DFT results

1. VNi2Ge, (010) surface slab, ≈8-Å-thick layer with the outermost Ni substituted by Pt, indices in the ordered crystal's lattice basis: LDA (VWN) N(E) within ~0.2 eV of E_F 0.755 states/eV per atom
2. B2NP (space group Pmn21, No. 31), (100) slab, film 7.2 angstroms in thickness: r2SCAN meta-GGA E_vac − E_VBM 5.88 eV
3. BaI2O6 (space group C2/c, No. 15), (110) slab, film 12.3 angstroms in thickness: r2SCAN+D3(BJ)-ATM surface formation energy 0.40 J m⁻²
4. Cu4O3 (space group I41/amd), Be substituting for Cu (4-fold site), 12.5% Be: PBEsol+DMFT largest local d moment surviving at long times in the paramagnet 0.870 μB, maximum instantaneous local moment of a d shell 0.958 μB
5. Sn2CdS3 (space group I4/mmm, No. 139): HSE06 hybrid DFT calculated band gap E_g 0.00 eV
6. V4Pd (space group Fmmm, No. 69): PBEsol+DMFT largest local d moment surviving at long times in the paramagnet 0.332 μB, maximum instantaneous local moment of a d shell 1.953 μB, quasiparticle mass enhancement factor m*/m_b 1.329
7. Ta2NbCN2 (space group Cm, No. 8), W dopant on a Ta site (site 2 of 4), site fraction 1/12: MS-B86bl (remark: doubtful: it includes the strain energy of another functional's geometry) substitutional energy 0.56 eV
8. monoclinic LaNbO4, Fe dopant on a Nb site, site fraction 1/4: DFT-LDA (remark: doubtful: it includes the strain energy of another functional's geometry) substitutional energy 7.17 eV
9. stannite Ag2CdGeSe4, (100) slab, film 11.7 angstroms in thickness: HSE06 hybrid DFT E_vac − E_VBM 6.45 eV
10. ZnSe (space group P42/mnm), (101) surface, 10.4 Å film: HSE06 hybrid DFT calculated direct gap E_g,dir 2.949 eV; vs experiment: bulk ZnSe (zincblende, F-43m): band gap = 2.7 eV (298 K)
11. TiTaWAl (space group F-43m, No. 216): r2SCAN+SOC (remark: doubtful) N(E) within ~0.2 eV of E_F 0.359 states/eV per atom
12. Sr2AgGeSi2 (space group Fmmm, No. 69), C dopant on a Si site, site fraction 1/8: DFT-LDA N(E) within ~0.4 eV of E_F 0.263 states/eV per atom
13. GaBNP (space group P3m1, No. 156), (11-20) slab, film 7.9 angstroms in thickness: DFT-LDA (remark: doubtful: it includes the strain energy of another functional's geometry) surface formation energy 1.28 J m⁻²
14. delafossite AgAlO2 (space group R-3m): ωB97X calculated widest band gap in the vicinity of the Fermi level 7.934 eV, calculated gap between the highest occupied and lowest unoccupied levels 7.934 eV; vs experiment: band gap = 3.2 eV (3-layer polytype, powder, diffuse reflectance)
15. wolframite-type ScNbO4, Re dopant on a Nb site, site fraction 1/4: HSE06 hybrid DFT calculated widest band gap in the vicinity of the Fermi level 2.057 eV, calculated gap between the highest occupied and lowest unoccupied levels 1.741 eV, total spin moment per cell 2 μB, max. atomic spin moment m_s 1.056 μB; vs experiment: undoped ScNbO4 (monoclinic wolframite-type, P2/c): band gap = 4.8 eV (powder, UV-vis diffuse reflectance)
16. Sn5SiGe8 (space group Cm, No. 8): MACE-MPA-0 (machine-learned potential) polycrystalline longitudinal elastic wave velocity v_l 3.920 km s⁻¹, transverse acoustic velocity v_T in polycrystalline form 2.011 km s⁻¹, Debye temperature Θ_D from the average sound velocity 223.9 K
17. Sn2SeSC2N2F2 (space group Pmn21, No. 31): optPBE-vdW conduction-band effective mass 1.17 mₑ
18. Rb2HgGeSe4 (space group I-42m, No. 121), (001) slab, film 17.3 angstroms in thickness: r2SCAN meta-GGA mean nearest-neighbour distance 2.670 Å, slab thickness d between the centres of the outermost atoms 17.03 Å, smallest interatomic separation 2.329 Å
19. Sc2Hf2Zr (space group R-3m, No. 166), (10-11) slab, film 8.2 angstroms in thickness: r2SCAN meta-GGA surface formation energy 1.64 J m⁻²
20. In5Ga2As3Sb4 (space group Cm), Zn substituting for Ga (next to 1 As and 3 Sb), 1 in 6: DFT-LDA (remark: doubtful: it includes the strain energy of another functional's geometry) substitutional energy 0.40 eV
21. Al4P2AsSb (space group Amm2, No. 38), Se dopant on an As site, site fraction 1/6: HSE06 hybrid DFT calculated widest band gap in the vicinity of the Fermi level 0.850 eV, calculated gap between the highest occupied and lowest unoccupied levels 0.000 eV
22. mu-Ta6Co7, (10-11) slab, film 12.3 angstroms in thickness: HSE06 hybrid DFT work function 4.15 eV
23. La3YPt8 (space group Cm, No. 8), Ag dopant on a Pt site (site 1 of 4), site fraction 1/24: r2SCAN meta-GGA substitutional energy 1.60 eV
24. In7P5Sb2 (space group P1, No. 1), Ru dopant on an In site (site 1 of 7), site fraction 1/14: r2SCAN+rVV10+SOC calculated gap between the highest occupied and lowest unoccupied levels 0.000 eV
25. Ru3Ir (space group P-6m2), (11-20) surface, 8.1 Å film: HSE06 hybrid DFT work function 4.46 eV
26. MgPd3Au3 (space group P63/m, No. 176): DFT (PBEsol) c33 255.9 GPa, c44 33.91 GPa, Voigt-Reuss-Hill Poisson ratio ν_VRH 0.365, polycrystalline longitudinal elastic wave velocity v_l 4.003 km s⁻¹, transverse acoustic velocity v_T in polycrystalline form 1.848 km s⁻¹, Debye temperature Θ_D from the average sound velocity 246.6 K
27. Ge5S2Se2Te (space group R3m, No. 160), (11-20) slab, film 3.9 angstroms in thickness: DFT-LDA E_vac − E_VBM 5.00 eV
28. Mo4Ni3 (space group P6/mmm, No. 191): BEEF-vdW E_form 0.03 eV atom⁻¹
29. YCu3Ga2 (space group P63/mmc, No. 194): HSE06 hybrid DFT N(E) within ~0.4 eV of E_F 0.365 states/eV per atom
30. CsAgCl2 (space group P4/nmm, No. 129), (100) slab, film 5.0 angstroms in thickness: DFT (PBEsol) calculated direct gap E_g,dir 2.847 eV
31. hexagonal TbH3O3, (0001) slab, film 3.5 angstroms in thickness: r2SCAN meta-GGA max. atomic spin moment m_s 5.886 μB
32. RuNi4 (space group I4/m, No. 87), (110) slab, film 4.0 angstroms in thickness: DFT (PBEsol) work function 4.68 eV